Computed values

Task: estimate the r²SCANh result for spinel ZnIn2O4 (space group Fd-3m).
Answer: volume 12.6 Å^3/atom

Experimentally, YCo2 (Fd-3m) has a volume of 15.65 Å³/atom (diffraction).
Task: estimate the r²SCAN result for cubic Laves phase YCo2 (space group Fd-3m).
Answer: volume 15.4 Å^3/atom

Q: What does HSE06 give for B1 BaO?
A: The volume is 21.1 Å^3/atom.

Task: estimate the r²SCAN result for Sn5SbTe4 (space group I4/mmm).
Answer: volume 31.5 Å^3/atom

Q: What does r²SCAN give for Cu4MgSr (space group F-43m)?
A: The volume is 16.5 Å^3/atom.

Q: What does r²SCAN give for CoFeTc2 (space group F-43m) (treated as non-magnetic)?
A: The volume is 12.3 Å^3/atom.

Experimentally, LaPtSn (Pnma) has a volume of 23.63 Å³/atom (diffraction).
Q: What does r²SCAN+rVV10 give for LaPtSn (space group P-62m)?
A: The volume is 23.6 Å^3/atom.

Task: estimate the HSE06 result for TlTaO3 (space group C2/m).
Answer: volume 17.2 Å^3/atom

Task: estimate the HSE06 result for ZnCaBaS3 (space group Pnma).
Answer: volume 25.1 Å^3/atom

Measurements on Sm3GaO6 (Cmc21) find a volume of 14.28 Å³/atom (diffraction).
Q: What does HSE06 give for Sm3GaO6 (space group Cmc21)?
A: The volume is 14.2 Å^3/atom.

In the lab, Ti3SiC2 (P63/mmc) shows a volume of 12.06 Å³/atom (diffraction).
Task: estimate the r²SCAN result for alpha-Ti3SiC2.
Answer: volume 12.0 Å^3/atom

In the lab, CaV4O9 (P4/n) shows a volume of 12.42 Å³/atom (diffraction).
Task: estimate the r²SCAN result for CaV4O9 (space group P4/n).
Answer: volume 12.3 Å^3/atom

In the lab, FeN (F-43m) shows a volume of 9.99 Å³/atom (diffraction).
Q: What does r²SCAN give for FeN (space group F-43m)?
A: The volume is 10.9 Å^3/atom.

In the lab, Cs5Hg19 (I4/m) shows a volume of 31.39 Å³/atom (diffraction).
Q: What does r²SCAN+rVV10 give for Cs5Hg19 (space group I4/m)?
A: The volume is 31.5 Å^3/atom.

Q: What does r²SCAN+rVV10 give for Sc7PI12 (space group R-3)?
A: The volume is 31.6 Å^3/atom.

Q: What does r²SCAN give for D023-ZrGa3 (space group I4/mmm)?
A: The volume is 17.0 Å^3/atom.

Q: What does r²SCAN give for Zn6Ag6Mg (space group R-3)?
A: The volume is 15.9 Å^3/atom.

Experiment gives V3Si (Pm-3n) a volume of 13.15 Å³/atom (diffraction).
Task: estimate the r²SCAN result for V3Si (space group P42/n) (no spin).
Answer: volume 13.3 Å^3/atom

In the lab, Mn2Te3O8 (C2/c) shows a volume of 15.67 Å³/atom (diffraction).
Task: estimate the r²SCANh result for spiroffite (Mn2Te3O8).
Answer: volume 15.7 Å^3/atom

Task: estimate the r²SCANh result for Sn5MnSr4O16 (space group C2/m).
Answer: volume 14.5 Å^3/atom

Task: estimate the r²SCAN result for HfCuKS3 (space group Cmcm).
Answer: volume 21.3 Å^3/atom

Q: What does r²SCAN give for Cu6Zn2Ge (space group P-1)?
A: The volume is 12.3 Å^3/atom.

Q: What does r²SCAN give for ordered CuGaTe1.5S0.5 (space group C2)?
A: The volume is 24.9 Å^3/atom.

Task: estimate the r²SCAN+rVV10 result for SnCdSc (space group Cmmm).
Answer: volume 21.8 Å^3/atom